DFT results

Task: estimate the PBE0 result for In5GaAs6 (P-4m2).
Answer: calculated band gap 1.14 eV

Q: What does DFT-PBE give for Al2GaN3 (P3m1) (+3% (0001) biaxial strain)?
A: The calculated smallest direct gap is 2.485 eV.
As measured, Al2GaN3 (alloy, P63mc) has a band gap of 4.87 eV (film, optical transmittance and reflectance).

Task: estimate the DFT-PBEsol result for AlB2-type titanium diboride (P6/mmm).
Answer: bulk modulus 264 GPa
When it is measured, the bulk modulus is 237 GPa.

Task: estimate the DFT-PBEsol result for BiScCaTe2Se2 (P2/m) (remark: without LO-TO splitting).
Answer: top optical phonon 226 cm-1

Task: estimate the DFT-PBEsol result for MnCoPt3Ni3 (P-4m2).
Answer: density of states within about 0.2 eV of the Fermi level 1.064 states/eV per atom, spin polarisation near the Fermi level -56.20 % and largest spin moment on one atom 3.640 μB

Task: estimate the DFT-PBE result for manganese(II) oxide (MnO) (R-3m).
Answer: volume 10.9 Å³/atom
Measurements on MnO (Fm-3m) find a volume of 10.97 Å³/atom (diffraction).

Q: What does DFT-PBE give for NiPdCoFe (Pmmm) (-3% (100) biaxial strain)?
A: The net moment is 1.38 μB/atom.
Measurements on unstrained Fe0.25Co0.25Ni0.25Pd0.25 (alloy, Fm-3m) find a saturation moment per atom of 1.478 μB (magnetization isotherm at 50 K).

Q: What does DFT-PBEsol give for Zr2SrBaO6 (Fm-3m) (constrained to the BaCaZr2O6 lattice) (remark: without LO-TO splitting)?
A: The top optical phonon is 837 cm-1.

Task: estimate the MACE-MPA-0+D3(BJ) (machine-learned potential) result for CdHgTe2 (P3m1) (at 2 GPa).
Answer: volume 33.6 Å³/atom

Q: What does DFT-PBE give for byströmite (magnesium antimonate)?
A: The lowest optical phonon at the zone centre (negative if imaginary) is 108.2 cm⁻¹.

Q: What does vdW-DF-cx give for Sn2Si3Ge5 (Imm2) (+3% [010] uniaxial strain)?
A: The energy relative to the unstrained cell is 7.136 meV/atom and the uniaxial stress, positive in tension is 2.988 GPa.

Task: estimate the r2SCAN+rVV10 result for Sb2Sr2CaFe2O8 (I4/mmm) (remark: doubtful: the average over energy may be far from the value at the Fermi level itself, and can even change the other way).
Answer: density of states within about 0.4 eV of the Fermi level 0.268 states/eV per atom and spin polarisation near the Fermi level -42.11 %

Q: What does DFT-PBE give for NbTiCSi (R3m) (6 GPa)?
A: The lattice constant a is 3.046 Å, the lattice constant c is 19.77 Å, the density is 5.673 g/cm³, the mean distance to the nearest neighbour is 2.266 Å and the mean distance from the Nb site to its 3 nearest neighbours is 2.175 Å.

Task: estimate the PET-OMat-S (machine-learned potential) result for Hg2CaAs2 (I4/mmm).
Answer: lowest optical phonon at the zone centre (negative if imaginary) -34.15 cm⁻¹

Task: estimate the DFT-PBE result for Al2W3Zr3C4 (P-3m1).
Answer: density 9.264 g/cm³, mean distance to the nearest neighbour 2.303 Å, lattice constant a 3.149 Å, lattice constant c 19.35 Å and mean distance from the Zr site to its first shell of neighbours 2.280 Å

Task: estimate the DFT-PBE result for AlGaIn2O6 (P-6m2).
Answer: hole mass (harmonic mean over directions) 1.918 m_e

Task: estimate the DFT-PBEsol result for FeCdO2 (P4/mmm) (3 GPa).
Answer: net moment 0.79 μB/atom

Q: What does MS2 give for ZnSn2S3 (P3m1)?
A: The calculated smallest direct gap is 1.522 eV.

Q: What does vdW-DF give for Sb4SeS (P-3m1)?
A: The energy of formation is -0.13 eV/atom.

Q: What does rSCAN give for sudburyite (PdSb) (P63/mmc)?
A: The density of states within about 0.2 eV of the Fermi level is 0.412 states/eV per atom and the mean Fermi velocity is 8.771 10⁵ m/s.

Task: estimate the DFT-r2SCAN result for half-Heusler NiHoSb.
Answer: density of states within about 0.2 eV of the Fermi level 2.098 states/eV per atom, mean Fermi velocity 0.801 10⁵ m/s, spin polarisation near the Fermi level -89.01 % and largest spin moment on one atom 3.732 μB

Q: What does B3LYP give for TiAlPbLaO6 (F-43m)?
A: The calculated band gap is 4.19 eV.

Task: estimate the DFT-PBE result for Sn5C3Ge2 (Imm2).
Answer: energy of formation 0.62 eV/atom

Task: estimate the DFT (LDA) result for Zr3TiO6Se2 (Pm) (at 6 GPa).
Answer: mean electron mass 2.31 m_e